First-principles data

BaSrO2(11-20) surface in R-3m, rhombohedral, film thickness 7.6 Å by DFT-r2SCAN → electron affinity χ 0.8 eV
In2Te5 in I4/m, tetragonal by PBE+D3(BJ) → formation energy per atom -0.3 eV atom⁻¹; vs measured: In2Te5 (phase not stated): formation enthalpy -45.8 kcal/mol (298 K)
rock-salt HfC(1 1 0) surface in Fm-3m, cubic, film thickness 9.7 Å by DFT-PBE → DOS within ~0.2 eV of E_F 0.307 states/eV per atom
Ge5Si3 in Cm, monoclinic, neutral V_Ge (site 2 of 5), cell size N_atoms = 32 by DFT-r2SCAN → mean outward relaxation of the nearest neighbours around the defect -0.113 angstrom, maximum host-atom displacement Δr_max 0.322 angstrom
Si2SnGeO8 in Cmm2, orthorhombic, neutral V_O (next to 1 Ge, 1 Si and 1 Sn), relative to the pure elements, supercell of 24 atoms by LAK (remark: doubtful: it includes the strain energy of another functional's geometry) → E_f 5.0 eV
Zr3S4Se2, neutral V_Zr (site 2 of 2) in a sheet, cell size N_atoms = 27 by DFT-HSE06 → calculated widest DOS gap near the Fermi level E_F 0.855 eV, calculated energy gap between occupied and unoccupied states 0.000 eV, maximum local spin moment 0.498 Bohr magnetons
As2Sb2SeTe2S3, 2D slab by HSE06@PBE → calculated E_gap 0.5 eV
Al3As2PO12 in C2 by DFT-PBE → volume 14 Å^3/atom
Ba2SrTi3O9 in Pm, monoclinic, Sc_Ti (site 1 of 2), 1 in every 6 substituted by DFT-r2SCAN → lattice constant a 5.672 angstrom, cell parameter along the b axis 3.997 angstrom, c lattice constant 8.974 angstrom, avg. dopant–NN distance (6 neighbors) 2.099 angstrom, ΔV_atom/V_atom 1.723 %
BaTiSi3O9 in P-6c2, hexagonal, neutral Ba_i, cell size N_atoms = 28 by DFT-r2SCAN (remark: doubtful: the run may have ended in a false, metastable or unconverged electronic or spin state) → net μ_spin per cell 0.199 Bohr magnetons, maximum local spin moment 0.963 Bohr magnetons
In4Al4P4Sb3As in Cm by SevenNet-l3i5 (machine-learned potential) → volume 27 Å^3/atom
Ga4AlAs5 in Cm, monoclinic by PBE+rVV10L → calculated widest DOS gap near the Fermi level E_F 0.881 eV, calculated energy gap between occupied and unoccupied states 0.881 eV; vs measured: Al0.2Ga0.8As (alloy, F-43m): band gap 1.76 eV (film, low temperature, -400 mV bias, photocurrent onset)
InGaS3(11-20) surface in R3c, rhombohedral, film thickness 9.5 Å by PBE0@PBE → calculated E_gap 2.6 eV; vs measured: bulk InGaS3 (P61): band gap 2.73 eV (imaging spectroscopic ellipsometry)
TiNbSi4 in Amm2, orthorhombic by DFT-PBEsol → lattice constant a 3.575 angstrom, cell parameter along the b axis 3.524 angstrom, c lattice constant 13.60 angstrom, mass per unit volume 4.909 g/cm3, average nearest-neighbor distance ⟨d_NN⟩ 2.502 angstrom, minimum nearest-neighbour distance 2.410 angstrom
MgZnO2(11-20) surface in R-3m, rhombohedral, film thickness 7.6 Å by DFT (LDA) → IP 4.8 eV
Li3Ag(0001) surface in P63/mmc, hexagonal, film thickness 7.0 Å by WC → DOS within ~0.2 eV of E_F 0.509 states/eV per atom
NaLaOSe(11-20) surface in R3m, rhombohedral, film thickness 4.0 Å by DFT-r2SCAN → IP 5.0 eV
TaAl5 in P6322, Hg substituting for Al (site 2 of 3), 10% Hg by DFT-PBE → lattice constant a 5.158 angstrom, c lattice constant 8.902 angstrom, avg. dopant–NN distance (12 neighbors) 2.940 angstrom, ΔV_atom/V_atom 4.680 %
AgAl3 in C2/m, (010) surface, 4.4 Å film by PW91 → DOS within ~0.2 eV of E_F 0.354 states/eV per atom
In4TeSSe2 in Cm, monoclinic by PBE+D3(BJ) → calculated E_gap 0.3 eV
sinoite (Si2N2O), (0 1 0) face, film thickness 5.5 Å by DFT-PBE → electron affinity χ 3.8 eV
Mg4ZnO5(1 1 0) surface in I4/mmm, tetragonal, film thickness 8.5 Å by DFT-PBEsol → surface energy per unit area 1.0 J m-2
FeNiB2 in I-4m2, neutral Fe vacancy, 32-atom cell by DFT-PBEsol → DOS within ~0.4 eV of E_F 0.491 states/eV per atom, spin polarisation near the Fermi level -23.54 %, net μ_spin per cell 5.293 Bohr magnetons, maximum local spin moment 0.900 Bohr magnetons
WMoSe2Te2 in P-6m2, hexagonal, neutral H_i, relative to the pure elements, supercell of 24 atoms by rev-vdW-DF2 → E_f 0.5 eV